Calculated properties

## hexagonal sodium lithium telluride NaLiTe (P63/mmc), NSP calculation
r2SCAN results
formation energy: -1.13 eV per atom

## hexagonal sodium beryllium arsenide NaBeAs (P63/mmc)
PBE results
formation energy: -0.40 eV per atom

## Y2MgHfS6 (P21/c)
r2SCAN results
formation energy: -2.07 eV per atom

## triclinic lithium osmium oxide Li4Os2O7 (P-1)
r2SCAN results
formation energy: -1.66 eV per atom

## hexagonal Mg3PoSe2 (P63/mmc)
r2SCAN+rVV10 results
formation energy: -1.16 eV per atom

## trigonal MnSi2B2O8 (P-3)
r2SCAN+U results
formation energy: -2.78 eV per atom

## tetragonal potassium iron phosphide KFe2P2 (I4/mmm)
r2SCAN results
formation energy: -0.50 eV per atom

## rhombohedral lead hafnium fluoride PbHfF6 (R-3)
r2SCAN results
formation energy: -3.47 eV per atom

## tetragonal lithium iron iodide LiFeI4 (P-42c)
r2SCAN+rVV10 results
formation energy: -0.65 eV per atom

## monoclinic CaMn2Ga2 intermetallic (C2/m)
r2SCAN results
formation energy: -0.32 eV per atom

## TmTl3 (Pm-3m)
PBE results
formation energy: -0.16 eV per atom

## Rh2Pt4GeSi (Cm)
r2SCAN results
formation energy: -0.45 eV per atom

## monoclinic RhTeCl (C2/m)
r2SCAN+rVV10 results
formation energy: -0.71 eV per atom

## tetragonal chromium titanium oxide CrTiO4 (I-4m2)
r2SCAN+rVV10 results
formation energy: -2.71 eV per atom

## hexagonal potassium sodium platinum carbide K3NaPt2C4 (P63mc)
r2SCAN results
formation energy: -0.12 eV per atom

## rhombohedral iridium copper hydride IrCu3H6 (R-3c)
r2SCAN results
formation energy: 0.09 eV per atom

## LiMo2O4 (P2/m)
r2SCAN+U results
formation energy: -1.94 eV per atom

## triclinic PdSiBr7 (P-1)
r2SCAN+rVV10 results
formation energy: -0.62 eV per atom

## D019 MoCo3
PBE results
formation energy: -0.06 eV per atom
observed: formation enthalpy -21.2 kJ/mol (298 K, solid-electrolyte emf data)

## cubic IrPS (P213)
r2SCAN+rVV10 results
formation energy: -0.89 eV per atom

## spinel magnesium scandium selenide (Fd-3m)
PBE results
formation energy: -1.58 eV per atom

## tetragonal BiCoO3 (P4mm)
r2SCAN+U+rVV10 results
formation energy: -1.26 eV per atom

## trigonal manganese arsenide Mn3As2 (P-3m1)
r2SCAN results
formation energy: -0.41 eV per atom

## orthorhombic LuPtGa intermetallic (Pnma)
r2SCAN results
formation energy: -1.18 eV per atom

## TmPdGe (Imm2)
PBE results
formation energy: -0.96 eV per atom

## cubic manganese rhodium telluride MnRhTe (F-43m)
r2SCAN+rVV10 results
formation energy: -0.45 eV per atom

## BAsO3 (Pbcm)
r2SCAN results
formation energy: -1.85 eV per atom

## NaOsO3 (P21/m), no spin
r2SCAN results
formation energy: -1.42 eV per atom

## trigonal Rb2PtAs2S6 (P-3)
r2SCAN+rVV10 results
formation energy: -0.68 eV per atom

## Na2FeBr4 (Cmmm)
r2SCAN+rVV10 results
formation energy: -1.30 eV per atom

## rhombohedral cesium copper phosphide Cs3Cu3P2 (R-3m)
HSE06 results
formation energy: -0.37 eV per atom

## tetragonal barium manganese telluride BaMnTe2 (P4/nmm)
r2SCAN+rVV10 results
formation energy: -1.27 eV per atom